| compound | symmetry | case | functional | remark | volume [Å³ per atom] | measured |
|---|---|---|---|---|---|---|
| Sr₂LaNbO₆ | #87 | - | revTPSS | - | 15.4 | - |
| FeCoMn₂B₄ | #6 | - | LDA | - | 7.6 | - |
| ZrSi₅C₃Ge₃ | #6 | pressurized to 16 GPa | PBEsol | - | 13.3 | - |
| C14 TiFe₂ | - | - | PBEsol | - | 11.8 | volume = 12.89 Å³/atom (diffraction) |
| lanthanum yttrium sulfide | #156 | - | PET-OMat-S (machine-learned potential) | - | 25.2 | - |
| Ge2ZrTiO6 | Fm-3m | - | PBE | - | 12.8 | - |
| Sn3SiGe4 | P-43m | +0.8% biaxial strain in the (001) plane | PBE | - | 28.0 | - |
| YLuO₃ | #164 | - | MACE-MPA-0 (machine-learned potential) | - | 13.3 | - |
| Y2Sc2AlIn3N8 | P2 | +1.5% uniaxial strain along [001] | PBE | - | 12.7 | - |
| GeSiC2 | R3m | - | LAK | - | 11.4 | - |
| trigonal tellurium | - | - | r²SCAN+D3(BJ) | - | 33.8 | volume = 34.00 Å³/atom (diffraction) |
| Ge₂SnTiO₆ | #123 | - | PBE | - | 12.6 | - |
| TaNbC₂ | #123 | - | LDA | - | 10.8 | - |
| B20 cobalt monosilicide | - | - | r2SCAN | - | 10.5 | - |
| WMoSSe₃ | #156 | - | GFN1-xTB (tight binding) | doubtful: it relaxed to a cell whose proportions differ from the given one's by over 8% | 18.8 | - |
| SnCd₂Se₂Te | #164 | - | SevenNet-l3i5 (machine-learned potential) | - | 26.8 | - |
| TaNbSe₃ | #11 | pressurized to 2 GPa | PET-MAD-S 1.6 (machine-learned potential) | - | 20.2 | - |
| SnMgO2 | P4mm | at 3 GPa | LDA | - | 15.2 | - |
| SrPbTi₂O₆ | #123 | - | PET-MAD-S 1.6 (machine-learned potential) | - | 12.0 | - |
| vanadium(IV) oxide | #14 | - | PBE | - | 9.4 | volume = 9.79 Å³/atom (diffraction) |
| Fe2CoCu | P2/m | - | PBE | - | 11.6 | - |
| Hf₄Zr₂NbN₇ | #12 | - | MACE-MPA-0 (machine-learned potential) | - | 11.8 | - |
| Pb3Ge2Se5 | R-3m | at 1.5 GPa | PET-OMat-S (machine-learned potential) | - | 26.2 | - |
| RuO4 | C2/c | - | PET-MAD-S 1.6+D3(BJ) (machine-learned potential) | - | 15.2 | - |